Calculated properties

crystal & space group & system & theory & remark & result & experiment \\
\hline
RhCo$_{2}$ & Immm & (010) slab, slab thickness = 9.0 Å & LDA & - & net moment 1.53 μB/atom & - \\
GeSiO4 & Cc & (010) surface, 4.4 Å film & PBE & - & mean distance to the nearest neighbour 1.661 Å; distance between the film's outermost nuclei 2.338 Å; shortest distance between two atoms 1.611 Å & - \\
FeOCl-type ZrNBr & - & atomically thin sheet, 2L & LDA & - & mean electron mass 0.28 m_e & - \\
t-Te & - & I at a substitutional site (I$_\text{Te}$), 1 of 27 replaced & RPBE & doubtful: it includes the strain energy of another functional's geometry & substitution energy 0.28 eV & - \\
WSSe & Cm & atomically thin sheet, 2L & SevenNet-0+D3(BJ) (machine-learned potential) & - & cleavage energy 0.53 J/m2 & - \\
CuBiOTe & P4/nmm & Pb substituting for Cu (Pb$_\text{Cu}$), 1 of 8 replaced & PBE & - & density of states within about 0.4 eV of the Fermi level 0.175 states/eV per atom & - \\
TaTi$_{3}$Si$_{4}$ & Pmmm & - & LAK & doubtful: it includes the strain energy of another functional's geometry & energy of formation -0.36 eV/atom & - \\
Hf3ZrO8 & P2/m & neutral Hf vacancy (site 2 of 2), 24-atom cell, from the pure elements & r2SCAN & doubtful: it includes the strain energy of another functional's geometry & defect formation energy 18.21 eV & - \\
TiNbGe$_{2}$Si$_{2}$ & C2 & (100) slab, slab thickness = 6.4 Å & PBEsol & - & mean distance to the nearest neighbour 2.570 Å; distance between the film's outermost nuclei 4.623 Å; shortest distance between two atoms 2.504 Å & - \\
CrVO$_{4}$ & I4$_{1}$md & - & SevenNet-0 (machine-learned potential) & - & volume 10.4 Å³/atom & CrVO4 (Cmcm): volume = 11.38 Å³/atom (diffraction) \\
PdNi$_{4}$ & R$\bar{3}$m & (10$\bar{1}$1) slab, slab thickness = 6.7 Å & PBE & - & surface energy 1.92 J/m2 & - \\
ScInNb$_{2}$O$_{8}$ & P2 & neutral native In interstitial (In$_\text{i}$), periodic cell with 24 atoms & PBEsol & - & largest shift of a host atom 2.379 Å & - \\
Cd$_{3}$S$_{2}$Se & Imm2 & (010) slab, slab thickness = 12.6 Å & LDA & - & theoretical band gap 1.10 eV & - \\
Sc$_{4}$ZrTi$_{2}$O$_{12}$ & R$\bar{3}$ & - & PBE & - & volume 11.5 Å³/atom & - \\
W & - & - & PBE & - & lattice constant a 3.186 Å; density 18.89 g/cm³; mean distance to the nearest neighbour 2.759 Å; mean distance from W to its 8 nearest neighbours 2.759 Å & a = 3.165 Å (bcc, 298 K, average of several determinations, X-ray diffraction), density = 19.3 g/cm³ (cubic) \\
CuPt-ordered GaAlAs2 & R3m & (11-20) surface, 16.0 Å film & PBEsol & - & surface energy 0.77 J/m2 & - \\
TiPdGe & P$\bar{6}$2m & (10$\bar{1}$0) slab, slab thickness = 15.4 Å & PBE & - & work function 4.41 eV & - \\
KS & P$\bar{6}$2m & - & SevenNet-l3i5 (machine-learned potential) & - & volume 31.6 Å³/atom & - \\
NbMoReS$_{6}$ & Cm & atomically thin sheet, 1-layer & r2SCAN+D3(BJ)-ATM & - & ionization energy 5.82 eV & - \\
nantokite (CuCl) & - & (110) slab, slab thickness = 7.5 Å & r2SCAN+D3(BJ) & - & ionization energy 5.41 eV & - \\
scandium bismuth aluminum oxide (ScBi2AlO6) & R3 & neutral Al on the Bi site (site 2 of 2), supercell size: 30 atoms, reference: pure elements & PBE & doubtful: it includes the strain energy of another functional's geometry & defect formation energy -2.93 eV & - \\
C40 TaSi$_{2}$ & P6$_{2}$22 & (0001) slab, slab thickness = 6.6 Å & r2SCAN+SOC & doubtful: it includes the strain energy of another functional's geometry & surface energy 2.49 J/m2 & - \\
CoNiSbI & P3m1 & (11$\bar{2}$0) slab, slab thickness = 7.8 Å & PBEsol & - & surface energy 0.65 J/m2 & - \\
Ta$_{2}$O$_{5}$ & Cmmm & (010) slab, slab thickness = 13.1 Å & PBE & - & ionization energy 5.60 eV & - \\